At the PBE0 level, rubidium potassium sodium arsenide (RbKNaAs) (F-43m) (constrained to the RbKNaSb lattice) shows a calculated bandgap of 1.22 eV. At the DFT (PBEsol) level, BeZn3S2TeSe (Amm2) shows a ΔH_f of -0.67 eV per atom. When unstrained ZrSiO4 (zircon, I41/amd) is measured, the refractive index is 1.923 (at 589.3 nm, 293 K). At the HSE06+BSE level, reidite (ZrSiO4) (I4_1/a) (+2.4% biaxial strain parallel to (001), zero out-of-plane strain) shows an electron–hole binding energy of the lowest direct excitonic state of 0.793 eV, a lowest dipole-allowed exciton energy of 5.033 eV and a refractive index at 589 nm including excitonic effects of 2.136. According to WC, Heusler TaRu2Al (Fm-3m) has an average volume per atom of 14.5 Å³ per atom. At the r2SCAN+rVV10 level, D022 VAl3 (I4/mmm) (+4.5% shear strain between [100] and [001]) shows a density of electronic states g(E) within roughly 0.2 eV on either side of the Fermi level of 0.216 states/eV per atom and a Fermi-surface average of v_F of 2.028 10⁵ m/s. According to SG4, hafnium platinum oxide (HfPtO4) (I4_1md) has a direction-averaged hole mass m_h (harmonic mean) of 1.541 m0, a G_H of 81.61 GPa, a VRH Young's modulus of 219.8 GPa, an elastic modulus C11 of 457.4 GPa and an elastic modulus C12 of 24.40 GPa. At the DFT (PBEsol) level, HgZn3S2Se2 (P3m1) (remark: without LO-TO splitting) shows a highest optical phonon frequency at Γ of 328 cm⁻¹. According to rVV10, Hf3SSe5 (P3m1) has an electron band mass of 0.49 m0. According to HISS, CsLiMgO2 (C2/m) has a calculated min. direct gap of 6.088 eV. When ScAuGe (P63mc) is measured, the volume is 18.34 Å³/atom (diffraction). At the DFT (PBEsol) level, scandium gold germanide (ScAuGe) (F-43m) shows an average volume per atom of 19.8 Å³ per atom. At the DFT (PBEsol) level, Hg4S3Se (I4/mmm) shows a ΔH_f of -0.08 eV per atom. At the hybrid DFT (HSE06) level, HfTi3 intermetallic (Cmcm) (remark: doubtful: it includes the strain energy of another functional's geometry) shows a ΔH_f of 0.05 eV per atom. According to DFT (r2SCAN), Al7P4Sb3 (R3m) (remark: without LO-TO splitting) has a highest optical phonon frequency at Γ of 457 cm⁻¹. According to DFT (LDA), yttrium scandium indium nitride (YScIn2N4) (I-4m2) (+4.5% biaxial strain parallel to (001), zero out-of-plane strain) has a calculated bandgap of 0.87 eV. At the TASK level, CGe2Si5 (I-42m) (+0.75% shear, axes [110] and [001]) shows a calculated bandgap of 0.58 eV. According to PBEsol0, Zr2PbGeS6Se2 (Cm) (3 GPa) has a calculated bandgap of 1.48 eV. At the vdW-DF3-opt1 level, titanium tantalum niobium carbide (Ti2TaNbC4) (Pmm2) shows an average volume per atom of 10.6 Å³ per atom. According to DFT (r2SCAN), Li2BaSnTe2Se2 (Fmm2) (remark: without LO-TO splitting) has a highest optical phonon frequency at Γ of 327 cm⁻¹. At the hybrid DFT (HSE06) level, Mo2CSi (Pmm2) shows a K_0 of 260 GPa. At the hybrid DFT (HSE06) level, strontium calcium aluminum arsenide (SrCa2Al2As4) (C2/m) shows a ΔH_f of -1.03 eV per atom. At the DFT (PBEsol) level, ScZn2SbO6 (R3) shows a K_0 of 182 GPa. According to PET-OMat-S (machine-learned potential), InAl2NAs2 (Imm2) (-2.25% biaxial strain parallel to (100), zero out-of-plane strain) has a strain-induced change in total energy of 13.10 meV per atom and a mean biaxial stress (tension positive) of -4.800 GPa. According to r2SCAN+D3(BJ), Ta4Te5Se3 (Cm) (remark: doubtful: the cell and its end members may not have kept one structure) has a mixing enthalpy with respect to P-3m1 TaSe2 and P-3m1 TaTe2 of 9.473 meV per atom. According to LAK, TiMoCu (P4/nmm) has a density of electronic states g(E) within roughly 0.2 eV on either side of the Fermi level of 0.469 states/eV per atom. According to DFT (r2SCAN), Si3Ge2Sn (I-4m2) (3 GPa) has a (V − V_0)/V_0 of -3.520 %. At the SCAN level, Rb4Al3GaSi2Ge2 (Imm2) (remark: doubtful: it includes the strain energy of another functional's geometry) shows a mixing enthalpy with respect to P-6m2 Rb2Ga2SiGe and P-6m2 Rb2Al2SiGe of -0.181 meV per atom. According to MACE-MPA-0 (machine-learned potential), strontium gold zinc silicide (Sr2Au2ZnSi5) (Amm2) (uniaxial strain ∥ [100]: +1%, transverse dimensions constant) (remark: without LO-TO splitting) has a highest optical phonon frequency at Γ of 320 cm⁻¹. At the MN12-SX level, Zr2FeHg intermetallic (P4/mmm) shows a density of electronic states g(E) within roughly 0.2 eV on either side of the Fermi level of 0.362 states/eV per atom, a spin polarization around the Fermi energy of 16.21 % and a largest atomic spin magnetic moment of 2.413 Bohr magnetons. According to AM05, MgHfPd2 intermetallic (Fm-3m) (ε_biax = +3% in the (111) plane) has a density of electronic states g(E) within roughly 0.2 eV on either side of the Fermi level of 0.576 states/eV per atom, a Fermi-surface average of v_F of 5.941 10⁵ m/s, a strain-induced change in total energy of 20.38 meV per atom and a mean biaxial stress (tension positive) of 6.345 GPa. According to PET-OMAD-S (machine-learned potential), Mo3Ag (Cmmm) has a K_0 of 213 GPa. At the hybrid DFT (HSE06) level, NbMo3 intermetallic (P4/mmm) shows a calculated bandgap of 0.00 eV. According to DFT (PBEsol), SrCu2SiS3Se (P1) (ε_biax = +1.6% in the (001) plane) has an average volume per atom of 20.8 Å³ per atom.